Calculations on 2H-WSe₂ (P6₃/mmc) (at 6 GPa) with rev-vdW-DF2 yield a lowest zone-center optical phonon frequency (negative if imaginary) of 36.67 cm^-1.
With BLYP, we obtain for AgPt (P-6m2) a volume per atom of 18 Å³ per atom.
With r2SCAN+rVV10, we obtain for BaCuO2 (Pmma) (remark: doubtful: it includes the strain energy of another functional's geometry) an E_form of -1.9 eV atom⁻¹.
With MACE-MPA-0 (machine-learned potential), we obtain for trigonal Al1 La1 O3 (P3̄m1) an E_form of -2.8 eV atom⁻¹. Experiment gives Al1 La1 O3 (perovskite, R-3c) a formation enthalpy of -1801.6 kJ/mol (298 K).
Calculations on monoclinic ordered Ge₀.₅Si₀.₅O₂ (Cc) (+0.8% biaxial strain in the (001) plane) with PBEsol (remark: doubtful) yield a reciprocal of the direction-averaged inverse hole effective mass of 3.487 m₀.
With PBE, we obtain for baddeleyite-type HfO₂ a volume per atom of 12 Å³ per atom. In the lab, it shows a volume of 11.53 Å³/atom (diffraction).
With PBE, we obtain for orthorhombic ordered Ga₀.₂₅Sc₀.₇₅N (Pmm2) (at 4 GPa) a volume per atom of 13 Å³ per atom.
Calculations on RuCu2Al (Fm-3m) with MACE-MPA-0 (machine-learned potential) (remark: without LO-TO splitting) yield a highest-frequency Γ mode without LO–TO splitting of 268 cm^-1.
With PBEsol, we obtain for Mg4CuSe5 (I4/mmm) (-0.75% biaxial strain in the (001) plane) a D(E) averaged from about 0.2 eV below to about 0.2 eV above EF of 0.311 states/eV per atom, an E(ε) − E(0) of 0.999 meV atom⁻¹ and an average in-plane stress (tensile positive) of -1.134 GPa.
With optB88-vdW, we obtain for Janus SnSSe (P3m1) a calculated band-gap energy of 0.7 eV. Experiment gives SnSSe (alloy, P-3m1) a band gap of 1.59 eV (nanostructure, diffuse reflectance).
With r2SCAN, we obtain for tetragonal La2 Sb1 (I4/mmm) (+1.6% biaxial strain in the (001) plane) a D(E) averaged from about 0.2 eV below to about 0.2 eV above EF of 1.233 states/eV per atom.
With PBEsol, we obtain for Zn3InAlO6 (R3m) (-1% uniaxial strain along [0001]) (remark: without LO-TO splitting) a highest-frequency Γ mode without LO–TO splitting of 685 cm^-1.
With MACE-MPA-0 (machine-learned potential), we obtain for Ta3Al3C5 (P63/mmc) (+1% uniaxial strain along [1-100]) a volume per atom of 11 Å³ per atom.
With PBEsol, we obtain for rock-salt GeS (Fm-3m) a ρ of 4.589 g/cm3, an average nearest-neighbor distance of 2.666 angstrom, a unit-cell parameter a of 5.331 angstrom and an average of the 6 shortest interatomic distances from the S site of 2.666 angstrom. In the lab, GeS (amorphous) shows a density of 3.31 g/cm³.
With PBEsol, we obtain for hexagonal Bi2 Co3 Cr3 (P6̄m2) a D(E) averaged from about 0.2 eV below to about 0.2 eV above EF of 1.099 states/eV per atom, a spin polarisation near the Fermi level of -24.23 % and a maximum site-projected spin moment of 0.859 Bohr magnetons.
With PBE+U, we obtain for orthorhombic Cr1 Eu1 Pb3 (Pbcm) a net magnetization of 0.8 μB/atom.
Calculations on rhombohedral F2 H2 In1 Li1 (R3m) (at 4 GPa) with optB88-vdW yield a me* of 0.50 m₀.
Calculations on HfWN2 (P3m1) with LDA yield a D(E) averaged from about 0.2 eV below to about 0.2 eV above EF of 0.259 states/eV per atom and a mean Fermi velocity ⟨vF⟩ of 2.235 10⁵ m/s.
Calculations on monoclinic ordered Mg₀.₅Zn₀.₅Se (Cm) (+2.4% uniaxial strain along [001], other dimensions held) with PBEsol yield a calculated band-gap energy of 1.6 eV.
With SevenNet-l3i5 (machine-learned potential), we obtain for orthorhombic Al2 Ta1 Ti1 (Pmmm) (remark: without LO-TO splitting) a highest-frequency Γ mode without LO–TO splitting of 310 cm^-1.
With r2SCAN, we obtain for VZrC2 (P4/mmm) an E_form of -0.6 eV atom⁻¹.
Calculations on In2AlP2Sb (Imm2) (-0.75% biaxial strain in the (100) plane) with HSE06@PBE yield a calculated band-gap energy of 1.1 eV.
With MACE-MPA-0 (machine-learned potential), we obtain for monoclinic N6 Nb5 Ta1 (C2/m) (remark: without LO-TO splitting) a highest-frequency Γ mode without LO–TO splitting of 512 cm^-1.
With PBE, we obtain for monoclinic C1 Li2 Se3 (C2/m) (remark: doubtful: the gap is so narrow that the bands may be inverted) a reciprocal of the direction-averaged inverse hole effective mass of 0.741 m₀.